First-principles data

formula & space group & system & functional & remark & highest-frequency Γ mode without LO–TO splitting [1/cm] & experiment \\
\hline
K2ClBr & R-3m & - & PBEsol & without LO-TO splitting & 150 & - \\
ScGaAlInO6 & No. 146 & +0.75% uniaxial strain along [0001] & LDA & without LO-TO splitting & 682 & - \\
BiAsSTe2 & No. 160 & on the lattice of BiSbSTe2 & PBE+D3(BJ) & without LO-TO splitting & 199 & - \\
TaW2N3 & No. 139 & - & PET-OMat-S (machine-learned potential) & without LO-TO splitting & 641 & - \\
orthorhombic InS & - & +1.5% shear strain between [100] and [001] & PBEsol & without LO-TO splitting & 318 & unstrained InS (Pnnm): highest zone-centre phonon = 317.6 cm⁻¹ (single crystal, 300 K, Raman scattering) \\
zinc-blende ZnO & - & - & PBE+D3(BJ) & without LO-TO splitting & 375 & ZnO (P63mc): highest zone-centre phonon = 551.7 cm⁻¹ (single crystal, 10 K, inelastic neutron scattering) \\
GaAl6BN8 & No. 111 & - & PET-OMAD-S (machine-learned potential) & without LO-TO splitting & 869 & - \\
ZnTiO3 & Pna21 & +3% biaxial strain in the (001) plane & PBE & without LO-TO splitting & 748 & - \\
Li4Na2HgPb & No. 123 & - & BLYP & without LO-TO splitting & 300 & - \\
CdHgSTe & No. 156 & -1.5% biaxial strain in the (0001) plane & PBE & without LO-TO splitting & 242 & - \\
Sc2InN3 & No. 139 & -1% biaxial strain in the (001) plane & PET-MAD-S 1.6 (machine-learned potential) & without LO-TO splitting & 572 & - \\
SiGe & No. 51 & -3% biaxial strain in the (100) plane, other dimensions held & Tersoff (force field) & without LO-TO splitting & 550 & Si0.5Ge0.5 (diamond-type random alloy, Fd-3m): highest zone-centre phonon = 490 cm⁻¹ (film, 300 K, Raman scattering) \\
Zr3GeO8 & No. 47 & - & rigid-ion Morse (force field) & without LO-TO splitting & 1015 & - \\
TaNbO4 & No. 65 & - & PBEsol & without LO-TO splitting & 682 & - \\
IrNi3GeSi3 & No. 6 & - & SevenNet-l3i5 (machine-learned potential) & without LO-TO splitting & 375 & - \\
Ag5InAsO6 & No. 149 & - & SevenNet-0 (machine-learned potential) & without LO-TO splitting & 541 & - \\
L12 AuCu3 & Pm-3m & +2% uniaxial strain along [001] & r²SCAN & without LO-TO splitting & 222 & - \\
Sn3Ge13 & No. 156 & - & PET-OMat-S (machine-learned potential) & without LO-TO splitting & 263 & - \\
GaAl3O6 & R3 & -1.5% biaxial strain in the (0001) plane & MACE-MPA-0 (machine-learned potential) & without LO-TO splitting & 730 & - \\
TiSn3S8 & R-3m & - & PBEsol & without LO-TO splitting & 331 & - \\
NbVN2 & No. 25 & - & MACE-MPA-0 (machine-learned potential) & without LO-TO splitting & 540 & - \\
Tl2Te5 & No. 87 & - & rev-vdW-DF2 & without LO-TO splitting & 144 & - \\
HfZrSe4 & No. 164 & +1.2% shear strain between [1-100] and [11-20] & PET-OMAD-S+D3(BJ) (machine-learned potential) & without LO-TO splitting & 271 & - \\
Ba2TiNbO6 & No. 123 & - & MACE-MPA-0 (machine-learned potential) & without LO-TO splitting & 463 & - \\
MoSTe & R3m & +3.6% biaxial strain in the (0001) plane, other dimensions held & PBE+D3(BJ) & without LO-TO splitting & 395 & - \\
RuNiAl2 & No. 123 & +4.5% shear strain between [100] and [001] & MACE-MPA-0 (machine-learned potential) & without LO-TO splitting & 379 & - \\
rutile TiO2 & No. 136 & +3.6% shear strain between [110] and [001] & rigid-ion Morse (force field) & without LO-TO splitting & 885 & unstrained TiO2 (rutile, P42/mnm): highest zone-centre phonon = 24.78 THz, or 826.6 cm⁻¹ (B2g mode, Raman scattering) \\
Al4Se3S & No. 156 & on the lattice of Ga4Se3S & PET-OMat-S+D3(BJ) (machine-learned potential) & without LO-TO splitting & 460 & - \\
rutile HfO2 & P42/mnm & - & r²SCAN & without LO-TO splitting & 801 & HfO2 (P21/c): highest zone-centre phonon = 773 cm⁻¹ (Raman scattering) \\
SnZr2N4 & Imma & - & PET-MAD-S 1.6 (machine-learned potential) & without LO-TO splitting & 810 & - \\
LiPdAl2 & Fm-3m & - & PBEsol & without LO-TO splitting & 436 & - \\
Ga3AlN4 & No. 215 & -1% uniaxial strain along [111] & PBE & without LO-TO splitting & 684 & - \\